Computed values

magnesium titanate [C2/m] / rigid-ion Morse (force field) (remark: doubtful: it relaxed to a cell whose proportions differ from the given one's by over 8%) / cell volume per atom: 11.6 A^3/atom; vs expt.: MgTiO3 (R-3): volume 10.25 Å³/atom (diffraction)
rhombohedral LaFeO3 [R-3c], +1.2% biaxial strain in the (0001) plane / PBEsol / D(E) averaged from about 0.2 eV below to about 0.2 eV above E_F: 0.533 states/eV per atom / spin polarisation near the Fermi level: -65.28 % / largest single-site spin moment (m_max): 2.581 μ_B; vs expt.: unstrained LaFeO3 (Pnma): ordered moment 4.6 μB (for Fe)
NiZrTi2 [P4/mmm] / HSE06 / B_0: 129 GPa
ScK2RbCl6 [R-3], +1.5% [11-20] uniaxial strain, lateral dimensions fixed / PBEsol / lowest ω_opt(Γ) (< 0 if imaginary): 55.96 cm^-1 / average high-frequency dielectric constant: 2.584 / directionally averaged long-wavelength refractive index: 1.607
Zn5MgSe6 [P3m1] / PBEsol (remark: without LO-TO splitting) / highest Γ-point phonon frequency: 323 cm^-1
CdZr2 [I4/mmm] / HSEsol (remark: without LO-TO splitting) / highest Γ-point phonon frequency: 197 cm^-1
PtNbTa2 [Fm-3m] / PBEsol (remark: without LO-TO splitting) / highest Γ-point phonon frequency: 228 cm^-1
indium tantalate [I41/a] / r2SCAN / cell volume per atom: 11.4 A^3/atom; vs expt.: InTaO4 (P2/c): volume 11.98 Å³/atom (diffraction)
yttrium orthovanadate [P4/nbm] / PBEsol (remark: without LO-TO splitting) / highest Γ-point phonon frequency: 798 cm^-1; vs expt.: YVO4 (I41/amd): highest zone-centre phonon 891 cm⁻¹ (powder, FT-Raman)
AlCdAgS3 [Cm] / HSE06 / calculated energy band gap: 2.01 eV
AuVTi2 [Ama2] / PET-OMAD-S (machine-learned potential) / lowest ω_opt(Γ) (< 0 if imaginary): 100.8 cm^-1
FeCaOTe [P21/m] / r²SCAN+rVV10 / cell volume per atom: 20.1 A^3/atom
AuRhSr2N [P4/mmm] / r2SCAN / c-axis resistivity scaling figure of merit (ρ_0λ): 7.696 10⁻¹⁶ Ω m²
stannous chloride [C2/m], under biaxial strain of +2.4% in the (100) plane / r²SCAN+rVV10 / cell volume per atom: 27.2 A^3/atom; vs expt.: unstrained SnCl2 (Pnma): volume 26.49 Å³/atom (diffraction)
In2ScN3 [P3m1], under biaxial strain of -1% in the (0001) plane / DD-RSH-CAM / calculated energy band gap: 1.60 eV
MgV2Br6 [C2/m] / r²SCAN+D3(BJ) (remark: not the ground state) / largest single-site spin moment (m_max): 2.707 μ_B
IrAuS2 [R-3m], under uniaxial strain of -1% in the [0001] direction / PBEsol / calculated energy band gap: 0.97 eV
Al5Ru [Pmmm] / HSE06 / E_form: -0.30 eV atom⁻¹
ZrAuIn [P63mc] / PET-OMat-S (machine-learned potential) / B_0: 92 GPa
CuLiSi4P6 [Cm] / r2SCAN / cell volume per atom: 18.3 A^3/atom
rubidium hexafluorobromate [R-3m], under biaxial strain of +1.5% in the (10-10) plane / TM / average in-plane stress (tensile positive): 0.683 GPa
Ga3AgP2Se2 [P-4m2] / PET-OMAD-S (machine-learned potential) (remark: without LO-TO splitting) / highest Γ-point phonon frequency: 356 cm^-1
Ga3InBP5 [R3m] / HSE06 (remark: doubtful: it includes the strain energy of another functional's geometry) / E_form: -0.26 eV atom⁻¹
Pb4SSe2Te [R3m] / rev-vdW-DF2 / E_form: -0.35 eV atom⁻¹